1. Cu$_{3}$Pt$_{2}$Co (Pmmm), (001)-plane biaxial strain: +1.5%, cell clamped out of plane: DFT-HSE06 calculated electronic band gap 0.00 eV
2. Rb2KNb3O9 (P3m1, #156), at p = 6 GPa: revPBE0 calculated smallest valence-to-conduction band gap at the same k-point 4.717 eV, median energy of optical transitions 9.622 eV
3. C$_{10}$H$_{4}$Br$_{2}$N$_{4}$S$_{4}$ (P2$_{1}$/c), at 1 GPa: r2SCAN+D4 average volume per atom 14.1 Å³/atom; vs observed: C10H4Br2N4S4 (P21/c) at ambient pressure: volume 15.41 Å³/atom (296 K, diffraction)
4. VCo2 (Fd-3m): MACE-MPA-0 (machine-learned potential) average volume per atom 11.7 Å³/atom